{"formula": "ordered Hf0.75Ti0.25Ir", "sg": "Imm2, no. 44", "case": "-0.5% isotropic strain within the (100) plane", "xc": "r2SCAN meta-GGA", "electronic DOS in a window of about ±0.2 eV centered on the Fermi energy [states/eV per atom]": 0.600, "E_strained − E_unstrained [meV per atom]": 1.184, "mean in-plane normal stress in the tension-positive convention [GPa]": -2.237}
{"formula": "La2S3", "sg": "C2/m", "expt.": "La2S3 (phase not stated): density = 4.99 g/cm³", "xc": "r2SCAN meta-GGA", "density [g/cm^3]": 3.912, "average nearest-neighbour interatomic distance [Å]": 2.863, "cell length a [Å]": 7.390, "lattice constant b [Å]": 12.74, "lattice parameter c [Å]": 7.156, "conventional unit-cell parameter β [°]": 109.5}
{"formula": "Fr2TlScCl6", "sg": "Fm-3m", "xc": "r2SCAN meta-GGA", "static k value": 12.0}
{"formula": "CaSn2Sb", "sg": "P4/mmm", "xc": "DFT-LDA", "wavenumber of the lowest-lying optical phonon at the Brillouin zone centre (negative if imaginary) [cm⁻¹]": 62.69}
{"formula": "ScS (scandium monosulfide)", "sg": "P63/mmc, no. 194", "xc": "DFT-LDA", "wavenumber of the lowest-lying optical phonon at the Brillouin zone centre (negative if imaginary) [cm⁻¹]": 218.4}
{"formula": "Y2AuIn", "sg": "P4/mmm", "xc": "r2SCAN meta-GGA", "electronic DOS in a window of about ±0.2 eV centered on the Fermi energy [states/eV per atom]": 0.526, "intraband plasma frequency ω_p (isotropic average) [eV]": 4.376, "intraband plasma energy for polarisation parallel to the basal plane [eV]": 4.210, "unscreened plasma frequency along c [eV]": 4.690, "direction-averaged ρλ [10⁻¹⁶ Ω m²]": 15.44, "(ρλ)_ab [10⁻¹⁶ Ω m²]": 16.80}
{"formula": "CdZnSn", "sg": "P63mc, no. 186", "case": "at the lattice parameters of MgZnSn", "xc": "HSE06 hybrid DFT", "theoretical E_gap [eV]": 0.00}
{"formula": "Tl2PbCl4", "sg": "C2/m, no. 12", "xc": "DFT (PBEsol)", "ΔH_f [eV atom⁻¹]": -1.05}
{"formula": "ordered La3AsSe1.5S0.5", "sg": "C2, no. 5", "xc": "DFT (PBEsol)", "Debye temperature from elastic constants [K]": 279.0}
{"formula": "HRhS2", "sg": "Pmn21, no. 31", "case": "biaxially strained by +2% in the (010) plane, cell otherwise fixed", "xc": "DD-RSH-CAM", "theoretical minimum direct energy gap [eV]": 1.764}
{"formula": "Mg4ZnHgO6", "sg": "C2/m, no. 12", "xc": "HSE06 hybrid DFT", "V/N [A^3/atom]": 10.3}
{"formula": "TaVSn2", "sg": "I4mm, no. 107", "case": "under 2 GPa", "xc": "DFT (PBEsol)", "remark": "without LO-TO splitting", "top zone-centre optical mode [cm⁻¹]": 228}
{"formula": "beta-WB", "sg": "Cmcm", "case": "+0.5% uniaxial strain along [001]", "xc": "r2SCAN meta-GGA", "wavenumber of the lowest-lying optical phonon at the Brillouin zone centre (negative if imaginary) [cm⁻¹]": 157.8}
{"formula": "Zr3MoSi2", "sg": "Cmmm, no. 65", "xc": "PET-OMAD-S (machine-learned potential)", "compression modulus [GPa]": 138}
{"formula": "AgZnInS3", "sg": "Cm", "xc": "PET-OMat-S (machine-learned potential)", "ΔH_f [eV atom⁻¹]": -0.55}
{"formula": "CaIrO3-type magnesium metagermanate", "expt.": "MgGeO3 (Pbca): optical gap = 5.68 eV (polycrystal, 295 K, diffuse reflectance)", "xc": "DFT-LDA", "theoretical E_gap [eV]": 2.90}
{"formula": "Mg3Ga2O6", "sg": "R3m, no. 160", "case": "-2.4% isotropic strain within the (0001) plane", "xc": "evGW0@r²SCAN", "theoretical minimum direct energy gap [eV]": 5.304}
{"formula": "ordered Ta0.5Nb0.5Rh2Al3", "sg": "I4/mmm, no. 139", "xc": "HISS", "V/N [A^3/atom]": 14.1}
{"formula": "H2ScBr5", "sg": "P1, no. 1", "xc": "r²SCAN+D3(BJ)", "remark": "doubtful", "electron effective mass [mₑ]": 1.80}
{"formula": "In4PSb3", "sg": "R3m", "case": "-4.5% biaxial strain in the (0001) plane", "xc": "r²SCAN+SOC", "electronic DOS in a window of about ±0.2 eV centered on the Fermi energy [states/eV per atom]": 0.025, "E_strained − E_unstrained [meV per atom]": 44.09, "mean in-plane normal stress in the tension-positive convention [GPa]": -5.074}
{"formula": "BaInAu2Zn", "sg": "I-4m2", "xc": "DFT (PBEsol)", "wavenumber of the lowest-lying optical phonon at the Brillouin zone centre (negative if imaginary) [cm⁻¹]": 48.79, "300 K lattice-scattering resistivity in the basal plane [uOhm cm]": 22.23, "phonon-induced electrical resistivity in the c direction at room temperature [uOhm cm]": 43.64, "electron-phonon interaction constant lambda": 0.594, "electronic mean free path at room temperature [nm]": 5.541}
{"formula": "Cd2InBiO6", "sg": "R3", "xc": "HSE06 hybrid DFT", "V/N [A^3/atom]": 13.2}
{"formula": "Ti3NbRu", "sg": "R3m, no. 160", "xc": "HSE06 hybrid DFT", "theoretical E_gap [eV]": 0.00}
{"formula": "InAlS3", "sg": "Cc", "xc": "r2SCAN meta-GGA", "remark": "without LO-TO splitting", "top zone-centre optical mode [cm⁻¹]": 495}
{"formula": "R-niobium pentoxide", "sg": "C2/m, no. 12", "case": "-1% [010] uniaxial strain", "xc": "MACE-MPA-0+D3(BJ) (machine-learned potential)", "E_strained − E_unstrained [meV per atom]": 0.778, "uniaxial stress (tension positive) [GPa]": -1.738}
{"formula": "IrPtAl2", "sg": "Cmme, no. 67", "xc": "BEEF-vdW", "ΔH_f [eV atom⁻¹]": -0.84}
{"formula": "Pt4Sn", "sg": "I4/m, no. 87", "xc": "PET-MAD-S 1.6 (machine-learned potential)", "remark": "without LO-TO splitting", "top zone-centre optical mode [cm⁻¹]": 154}
{"formula": "Al2InGa2As5", "sg": "Cm", "case": "-2.4% biaxial strain in the (010) plane", "xc": "HSE06 hybrid DFT", "theoretical E_gap [eV]": 1.59}
{"formula": "VS2", "sg": "P63mc", "xc": "DFT-LDA", "electronic DOS in a window of about ±0.2 eV centered on the Fermi energy [states/eV per atom]": 0.843, "largest atomic spin magnetic moment [Bohr magnetons]": 0.000}
{"formula": "IrGaAl2", "sg": "Cmcm, no. 63", "case": "at the lattice parameters of CoGaAl2", "xc": "HSE06 hybrid DFT", "electronic DOS in a window of about ±0.2 eV centered on the Fermi energy [states/eV per atom]": 0.241}
{"formula": "Ag2CuIn", "sg": "F-43m, no. 216", "xc": "DFT (PBEsol)", "bulk resistivity × MFP, c direction [10⁻¹⁶ Ω m²]": 8.742}
{"formula": "ZrNiAl", "sg": "P63/mmc, no. 194", "xc": "vdW-DF-C09", "electronic DOS in a window of about ±0.2 eV centered on the Fermi energy [states/eV per atom]": 0.538}